Computed values

Q: What does rigid-ion Morse (force field) give for CaO (burnt lime) (under +5.4% shear between [110] and [001])?
A: The energy relative to the unstrained cell is 5.648 meV/atom and the shear stress is 2.467 GPa.

Task: estimate the PET-OMat-S (machine-learned potential) result for triclinic GaInCuAuTe3Se (P1, no. 1).
Answer: formation energy -0.29 eV per atom

Task: estimate the DFT-r2SCAN result for tetragonal InZn2PN4 (I-4, no. 82).
Answer: volume 11.6 Å³ per atom

Q: What does DFT-HSE06 give for rhombohedral ordered Ga0.5Al0.5Sb (R3m, no. 160) (at p = 4 GPa)?
A: The computed band gap is 1.29 eV.

Task: estimate the DFT-r2SCAN result for triclinic SnCuAuPd (P-1, no. 2).
Answer: density of states within about 0.4 eV of the Fermi level 0.389 states/eV per atom and highest zone-centre vibration of the computed cell 179.6 cm⁻¹

Q: What does DFT-r2SCAN give for orthorhombic Ag3AuLa2 (Pmm2, no. 25) (remark: without LO-TO splitting)?
A: The highest zone-center phonon frequency is 159 cm⁻¹.

Q: What does r2SCAN+D4 give for tetragonal AgHI2 (I4/mcm, no. 140)?
A: The mean electron effective mass is 0.19 electron masses.

Task: estimate the DFT-PBEsol result for tetragonal CuLaN (P4/nmm, no. 129).
Answer: volume 16.4 Å³ per atom

Q: What does DFT-PBEsol give for tetragonal Al2GaPAs2 (I-4m2, no. 119) (+1% strain applied along the [001] axis)?
A: The volume is 22.1 Å³ per atom.

Task: estimate the DFT (LDA) result for tetragonal In2Pb3O5Se (P4/mmm, no. 123).
Answer: lowest optical phonon at the zone centre (negative if imaginary) -170.2 cm⁻¹

Q: What does r2SCAN+rVV10 give for hexagonal MnP2 (manganese diphosphide) (P6/mmm, no. 191) (remark: not the ground state)?
A: The formation energy is 0.35 eV per atom.

Task: estimate the PET-OMAD-S (machine-learned potential) result for tetragonal PtRh2V (P4/mmm, no. 123).
Answer: formation energy -0.46 eV per atom

Q: What does PET-MAD-S 1.6 (machine-learned potential) give for famatinite Cu3SbS4 (+2.4% (100) biaxial strain, out-of-plane dimension fixed) (remark: without LO-TO splitting)?
A: The highest zone-center phonon frequency is 294 cm⁻¹.
In experiments on Cu3SbS4 (I-42m), the highest zone-centre phonon is 340 cm⁻¹ (nanostructure, micro-Raman).

Q: What does DFT-PBEsol give for monoclinic AlLu2ScO6 (C2/m, no. 12)?
A: The transverse speed of sound in a polycrystal is 3.031 km/s and the elastic Debye temperature is 454.5 K.

Task: estimate the PET-OMAD-S (machine-learned potential) result for rhombohedral B3GaAlSb5 (R3m, no. 160).
Answer: formation energy 0.32 eV per atom

Q: What does DFT-PBEsol give for Ag2Ir5 (I4/mmm)?
A: The computed band gap is 0.00 eV.

Task: estimate the DFT-PBEsol result for rhombohedral HgSnCs2I6 (R-3, no. 148).
Answer: formation energy -1.05 eV per atom

Task: estimate the r2SCAN+D3(BJ) result for tetragonal Ga3YN4 (I-42m, no. 121) (lattice fixed to that of InGa3N4).
Answer: static dielectric constant 10.8

Q: What does vdW-DF give for trigonal KSi (potassium monosilicide) (P3m1, no. 156)?
A: The volume is 34.8 Å³ per atom.
Experimentally, KSi (P-43n) has a volume of 31.40 Å³/atom (293 K, diffraction).

Task: estimate the LDA (VWN) result for tetragonal CdBaTe2 (I-4m2, no. 119).
Answer: computed band gap 0.94 eV

Q: What does DFT-r2SCAN give for SrPb2Se3 (P-3m1)?
A: The formation energy is -1.23 eV per atom.

Task: estimate the DFT-r2SCAN result for tetragonal Al6Ga4TaZr (I-42m, no. 121) (remark: doubtful).
Answer: energy of mixing from TaGa2Al3 and ZrGa2Al3 in the P-4m2 structure 7.677 meV/atom

Q: What does DFT-HSE06 give for orthorhombic B4PN3 (Imm2, no. 44)?
A: The mean electron effective mass is 0.44 electron masses.

Task: estimate the DFT-PBEsol result for cubic ZnInYLa (F-43m, no. 216).
Answer: formation energy -0.41 eV per atom

Q: What does HISS give for NiTi (P21/m) (-2% uniaxial strain along [100])?
A: The volume is 13.1 Å³ per atom.
In the lab, unstrained NiTi (P21/m) shows a volume of 13.64 Å³/atom (diffraction).

Q: What does DFT-PBEsol give for monoclinic Ta2YLaO8 (P2, no. 3) ((001)-plane biaxial strain: +1.2%)?
A: The lowest optical phonon at the zone centre (negative if imaginary) is 95.83 cm⁻¹, the mean electronic relative permittivity is 4.708 and the long-wavelength refractive index (mean over directions) is 2.170.

Q: What does DFT (LDA) give for L10 iron platinum (P4/mmm, no. 123) (remark: without LO-TO splitting)?
A: The highest zone-center phonon frequency is 244 cm⁻¹.

Task: estimate the sX-LDA result for SrAg2Zn2 (I4/mmm).
Answer: computed band gap 0.00 eV

Q: What does DFT-HSE06 give for cubic InPd2Zn (Fm-3m, no. 225)?
A: The computed band gap is 0.00 eV.

Task: estimate the DFT-PBEsol result for orthorhombic Zn2Cd2S3Se (Cmm2, no. 35) (+2.4% strain applied along the [010] axis) (remark: without LO-TO splitting).
Answer: highest zone-center phonon frequency 290 cm⁻¹

Q: What does DFT-PBEsol give for rhombohedral BiSr2I (R-3m, no. 166) (remark: doubtful)?
A: The static dielectric constant is 13.9.

Task: estimate the PET-MAD-S 1.6 (machine-learned potential) result for rhombohedral Au3Na2KP2 (R-3m, no. 166).
Answer: lowest optical phonon at the zone centre (negative if imaginary) 43.13 cm⁻¹